Calculated properties

PBE predicts that wurtzite BP (space group #186) has an a of 3.200 angstrom and a unit cell dimension c of 5.307 angstrom.
PBEsol predicts that a lead substitutional on aluminum (next to 3 P and 1 Sb) in ordered AlP0.5Sb0.5 (space group #25) (substitution level 1/12) has an a of 4.177 angstrom, a lattice parameter b of 12.51 angstrom, a unit cell dimension c of 5.802 angstrom, an average distance from the impurity site to the 4 nearest atoms of 2.763 angstrom and a relative change in mean atomic volume of 3.125 %.
r2SCAN predicts that InN (space group F-43m) has an a of 5.005 angstrom. As measured, it has a = 4.98 Å (3C, 298 K).
r2SCAN gives a zirconium substitutional on niobium in TaNbCN (space group #156) (dopant: Zr, 11.1%) an a of 3.038 angstrom, a unit cell dimension c of 5.491 angstrom, an average distance from the impurity site to the 6 nearest atoms of 2.276 angstrom and a relative change in mean atomic volume of 0.759 %.
PBEsol predicts that a two-dimensional (2D) nanosheet of SiAs (remark: doubtful: the k-mesh, or the interpolation on it, may be too coarse) has an a of 3.695 angstrom and a lattice parameter b of 20.99 angstrom.
r2SCAN predicts that Pd substituting for Li in Au3Li (space group Pm-3m) (25% Pd) has an a of 4.040 angstrom, an average distance from the impurity site to the 12 nearest atoms of 2.875 angstrom and a relative change in mean atomic volume of 1.224 %.
r2SCAN predicts that W3Al5 (space group #47) has an a of 3.511 angstrom, a lattice parameter b of 4.211 angstrom and a unit cell dimension c of 8.131 angstrom.
PBEsol predicts that a boron substitutional in C (space group #141) (doped with 3.12% boron and biaxially strained by -1% in the (001) plane) has an a of 2.490 angstrom, a unit cell dimension c of 3.579 angstrom, an average distance from the impurity site to the 4 nearest atoms of 1.577 angstrom and a relative change in mean atomic volume of 0.563 %.
rVV10 gives ordered W0.5Mo0.5Te2 (space group #8) an a of 14.39 angstrom, a lattice parameter b of 3.605 angstrom and a unit cell dimension c of 6.244 angstrom.
PBE predicts that a scandium substitutional on strontium in PbSrTi2O6 (space group #99) (substitution level 1/4) has an a of 3.894 angstrom, a unit cell dimension c of 8.601 angstrom, an average distance from the impurity site to the 12 nearest atoms of 2.703 angstrom and a relative change in mean atomic volume of 3.289 %.
PBEsol predicts that Y substituting for La in LaAu (space group Cmcm) (under -0.5% of biaxial strain in the (001) plane, 25% Y) has an a of 3.912 angstrom, a lattice parameter b of 11.31 angstrom, a unit cell dimension c of 4.673 angstrom, an average distance from the impurity site to the 7 nearest atoms of 3.114 angstrom and a relative change in mean atomic volume of -2.489 %.
PBE gives Cl substituting for O (next to 1 V) in TiV2MoO10 (space group P4mm) (5% Cl) an a of 6.710 angstrom, a unit cell dimension c of 4.487 angstrom, an average nearest-neighbor distance at the doped site of 2.262 angstrom and a relative change in mean atomic volume of 2.341 %.
PBE predicts that Zr4H7O (space group #215) has an a of 4.870 angstrom.
PBEsol gives Ti3Co3Ge2Si (space group #143) an a of 6.039 angstrom and a unit cell dimension c of 3.731 angstrom.
PBEsol predicts that PtNiGe2 (space group #31) has an a of 3.615 angstrom, a lattice parameter b of 5.498 angstrom, a unit cell dimension c of 5.941 angstrom, a crystal density of 11.22 g/cc, a mean nearest-neighbor separation of 2.418 angstrom and a minimum distance between any two atoms of 2.408 angstrom.
PBEsol gives ordered Cd0.25Zn0.75Te (space group #6) an a of 7.164 angstrom, a lattice parameter b of 4.345 angstrom, a unit cell dimension c of 7.553 angstrom, a crystal density of 5.784 g/cc, a mean nearest-neighbor separation of 2.646 angstrom and a conventional-cell β of 90.03 degrees.
PBEsol gives Mg3Zn3S5Se (space group #156) an a of 3.918 angstrom and a unit cell dimension c of 19.30 angstrom.
PBEsol gives HfZrCN (space group #156) an a of 3.187 angstrom and a unit cell dimension c of 5.483 angstrom.
PBEsol gives a sheet of Si3H an a of 3.841 angstrom and a thickness d from the bottommost to the topmost atom of 10.04 angstrom.
PBEsol predicts that an aluminum substitutional on zinc in MgZnSiO4 (space group #24) (substitution level 1/4) has an a of 6.530 angstrom, a lattice parameter b of 6.837 angstrom, a unit cell dimension c of 7.145 angstrom, an average distance from the impurity site to the 4 nearest atoms of 1.794 angstrom and a relative change in mean atomic volume of 0.456 %.
r2SCAN predicts that a boron substitutional on nitrogen (next to 3 Hf and 3 Zr) in ordered Hf0.25Zr0.75N (space group #187) (substitution level 1/16) has an a of 3.190 angstrom, a unit cell dimension c of 10.97 angstrom, an average distance from the impurity site to the 6 nearest atoms of 2.309 angstrom and a relative change in mean atomic volume of 1.237 %.
PBEsol gives Si6C5Ge (space group P1) an a of 3.135 angstrom, a lattice parameter b of 6.482 angstrom and a unit cell dimension c of 7.246 angstrom.
PBE gives Si2GeC (space group #115) an a of 3.459 angstrom and a unit cell dimension c of 5.117 angstrom.
PBE gives KAuCl4 (space group P21/c) an a of 9.146 angstrom, a lattice parameter b of 6.587 angstrom and a unit cell dimension c of 12.49 angstrom. Experimentally, it has a = 8.619, b = 6.35, c = 12.169 Å (178 K, X-ray diffraction, on the paper's own axes).